compound  symmetry  theory  result  observed
AlBeLiN<sub>2</sub>  P2<sub>1</sub>/c  DFT (r2SCAN)  formation enthalpy -1.21 eV/atom  -
lithium vanadium disulfide (LiVS<sub>2</sub>)  R-3m  DFT (r2SCAN)  calculated minimum vertical gap between the valence and conduction bands 0.45 eV  -
CuN<sub>2</sub>P  I-42d  r²SCANh  net magnetic moment μ 0.00 μB/atom  -
EuScO3  R-3  DFT (r2SCAN)  largest local moment 5.94 μ_B; magnetisation μ<sub>0M</sub> 1.04 T; E(lowest non-FM order) − E(FM) 6 meV per magnetic atom  -
Bi<sub>2</sub>ClEuO<sub>4</sub>  P4/mmm  DFT (r2SCAN)  bulk modulus B<sub>0</sub> 74 GPa  -
Cs<sub>3</sub>H<sub>6</sub>In  Fm-3m  DFT (r2SCAN)  formation enthalpy -0.17 eV/atom  -
silver orthothiophosphate (Ag<sub>3</sub>PS<sub>4</sub>)  C2  r²SCAN+rVV10  mean atomic volume 20.8 Å^3/atom  Ag3PS4 (Pmn21): volume = 21.32 Å³/atom (diffraction)
Ag<sub>6</sub>Cr<sub>2</sub>O<sub>9</sub>  R-3  DFT (r2SCAN)  net magnetic moment μ 0.00 μB/atom  -